Calculated properties

Calculations on LaYInZn [F-43m, cubic] with DFT-LDA yield an atomic volume of 25.0 Å3/atom. Calculations on LaRh2Zn4 [I4/mmm, tetragonal] (fixed LaRh2Cu4 cell) with GGA-PBEsol yield a basal-plane ρ_e-ph at 300 K of 21.77 uOhm cm, a phonon-induced electrical resistivity in the c direction at 300 K of 42.54 uOhm cm, a λ of 0.426 and an average distance an electron travels between collisions at 300 K of 5.754 nm. Calculations on Ga5AlP3As3 [P3m1, trigonal] with GGA-PBEsol yield an atomic volume of 21.4 Å3/atom. With BEEF-vdW, we obtain for In5As2Sb3 [R3m, rhombohedral] an E_f of -0.13 eV per atom. With DFT-LDA, we obtain for Ti3Sn [I4/mmm] an average DOS within approximately ±0.2 eV of the Fermi level of 1.111 states/eV per atom and a mean Fermi speed of 2.418 10⁵ m/s. Calculations on L10 CoPt [P4/mmm] (-1% uniaxial strain along [001]) with MEAM (force field) yield an atomic volume of 13.5 Å3/atom. As measured, unstrained CoPt (P4/mmm) has a volume of 13.34 Å³/atom (diffraction). Calculations on GaAlNP [Cc, monoclinic] with DD-RSH-CAM yield a calculated smallest direct gap of 2.607 eV. Calculations on L21 TiCu2Al (biaxial ε_∥ = +0.8%, (001) plane) with r²SCAN yield an atomic volume of 13.4 Å3/atom. In experiments on unstrained TiCu2Al (Fm-3m), the volume is 13.66 Å³/atom (diffraction). With DFT-LDA, we obtain for L12 Mn3Ge [Pm-3m] an average DOS within approximately ±0.2 eV of the Fermi level of 1.469 states/eV per atom, a mean Fermi speed of 1.357 10⁵ m/s, a degree of spin polarisation around E_F of -32.80 % and a maximum atom-resolved spin moment of 2.282 Bohr magnetons. Measurements on it find an ordered moment of 0.87 μB (powder, for Mn, saturation magnetisation per Mn). With PET-OMat-S (machine-learned potential), we obtain for La3YGePTe2 [Pm, monoclinic] a G_Hill of 33.30 GPa, a Hill-averaged Young's modulus of 84.00 GPa, a highest Γ-point phonon frequency of the simulation cell of 243.1 cm-1, a ΔE_mix vs. P2/m La4GePTe2 and P2/m Y4GePTe2 of 15.42 meV/atom, a Hill-averaged Poisson ratio of 0.261 and a longitudinal wave velocity of the polycrystalline aggregate of 4.183 km/s. With optB88-vdW, we obtain for Na2RhO2F [P-3m1, trigonal] a calculated bandgap of 1.43 eV. With MN15-L, we obtain for In3Al2P2As3 [R3m, rhombohedral] a calculated smallest direct gap of 1.360 eV. Calculations on LiCd2AlSe4 [I-4, tetragonal] (under 4 GPa) with r²SCAN yield an ε(0) of 8.1. With DFT-LDA, we obtain for CdPb3Se3Te [R3m, rhombohedral] an atomic volume of 30.0 Å3/atom. With r²SCAN, we obtain for CaAu5Zn [I-4m2, tetragonal] an atomic volume of 18.9 Å3/atom. With DFT-LDA, we obtain for CuGa3Bi2Se2 [P-4m2, tetragonal] an atomic volume of 25.7 Å3/atom. Calculations on ZnAu2Sn [Pm, monoclinic] with SevenNet-l3i5 (machine-learned potential) (remark: doubtful: it relaxed to a cell whose proportions differ from the given one's by over 8%) yield a minimum optical phonon frequency ω_min at the Γ point (imaginary modes negative) of 37.28 cm-1. With r²SCAN, we obtain for TaNbW10 [P-1, triclinic] an atomic volume of 16.2 Å3/atom. With PET-OMAD-S (machine-learned potential), we obtain for molybdenum dinitride [P63/mmc, hexagonal] a lattice thermal conductivity at 300 K, averaged over x, y and z of 99.68 W/(m K), a lattice contribution to the thermal conductivity normal to the c axis at 300 K of 93.03 W/(m K), a c-axis phonon thermal conductivity κ_ph at T = 300 K of 113.0 W/(m K) and an average κ_L at 300 K (isotopically pure) of 137.7 W/(m K). Calculations on InCu2Sn4 [R-3m, rhombohedral] (biaxial ε_∥ = -1%, (11-20) plane) with GGA-PBEsol yield a minimum optical phonon frequency ω_min at the Γ point (imaginary modes negative) of 54.71 cm-1. With r²SCAN, we obtain for GaSiO3 [P-31m, trigonal] (+0.75% shear, axes [0001] and [11-20]) an ε(0) of 7.8. With r2SCAN+D3(BJ), we obtain for ZrTiTe4 [P2/m, monoclinic] (+5.4% shear, axes [010] and [100]) (remark: without LO-TO splitting) a highest phonon wavenumber at q = 0 (without LO–TO splitting) of 250 cm-1. With HSE12, we obtain for Hg5SSeTe3 [R3m, rhombohedral] (under uniaxial strain of +2% in the [0001] direction) a calculated bandgap of 0.00 eV. With r2SCAN+SOC, we obtain for SrMgCu2Ag2 [P-3m1, trigonal] a calculated bandgap of 0.00 eV. Calculations on TaPt2 [Cmcm, orthorhombic] with r²SCAN yield a λ of 0.412 and an average distance an electron travels between collisions at 300 K of 8.053 nm. Calculations on Mo3Mn [Cmmm, orthorhombic] with vdW-DF-cx yield a total magnetic moment per atom of 0.40 μB/atom. Calculations on LiGaSTe [Cc] with GGA-PBEsol yield an ε(0) of 9.6. Calculations on LuRuIn5 [P4/mmm, tetragonal] with GGA-PBEsol yield an atomic volume of 21.9 Å3/atom. With r2SCAN+D3(BJ), we obtain for HgHCl [P1] a polycrystalline shear wave velocity of 0.861 km/s and a θ_D from elastic constants of 100.4 K. With r²SCAN, we obtain for Ti3TaGa2C2 [P3m1, trigonal] a basal-plane ρ_e-ph at 300 K of 26.25 uOhm cm, a phonon-induced electrical resistivity in the c direction at 300 K of 48.48 uOhm cm, a λ of 0.389 and an average distance an electron travels between collisions at 300 K of 8.073 nm. Calculations on CoPt7Ge2 [Cm] with GGA-PBEsol yield a bulk elastic modulus of 208 GPa. With DFT-LDA, we obtain for MgZn4Se5 [I-4m2, tetragonal] (biaxial ε_∥ = -3%, (001) plane) an atomic volume of 21.9 Å3/atom.